Simulation summary

[GFN1-xTB (tight binding)] Ti3VC2N2 in Cm, -1.2% biaxial strain in the (001) plane: V/N = 8.8 Å^3/atom
[MACE-MPA-0 (machine-learned potential)] intermetallic CoNiCu4 in R-3m: V/N = 14.3 Å^3/atom
[r2SCAN] ordered KSn0.5Ge0.5Cl3 in Pm: V/N = 30.1 Å^3/atom
[MACE-MPA-0 (machine-learned potential)] rock-salt GeC in Fm-3m: V/N = 11.0 Å^3/atom
[vdW-DF] zinc silicon nitride in P-6m2: V/N = 12.5 Å^3/atom
[PBE] ordered TiSi0.5Ge0.5 in Immm: V/N = 15.4 Å^3/atom
[PBEsol] CoRuAl in F-43m: V/N = 15.1 Å^3/atom
[PBEsol] Mn3Co3Sn2 in P-4m2, -0.8% biaxial strain in the (001) plane: V/N = 13.2 Å^3/atom
[rev-vdW-DF2] WMo3Te8 in P-6m2, +2% uniaxial strain along [0001]: V/N = 25.8 Å^3/atom
[CHGNet 0.3.0 (machine-learned potential)] hexagonal WSi2 in P6222: V/N = 13.6 Å^3/atom [lab value: WSi2 (I4/mmm): volume = 13.48 Å³/atom (diffraction)]
[MS2] MnRh3B2C2 in P-6m2: V/N = 9.6 Å^3/atom
[PET-OMat-S (machine-learned potential)] TaNbCN in P3m1, biaxially strained by +0.5% in the (0001) plane: V/N = 11.1 Å^3/atom
[PBEsol] chromium molybdenum oxide (Cr2MoO9) in Cmmm: V/N = 13.3 Å^3/atom
[rVV10] ordered Hf0.5Zr0.5NF in P-4m2: V/N = 11.8 Å^3/atom
[rev-vdW-DF2] B2NSb in P-6m2: V/N = 15.7 Å^3/atom
[PBE+D3] tellurium-I: V/N = 33.0 Å^3/atom [lab value: volume = 33.94 Å³/atom (diffraction)]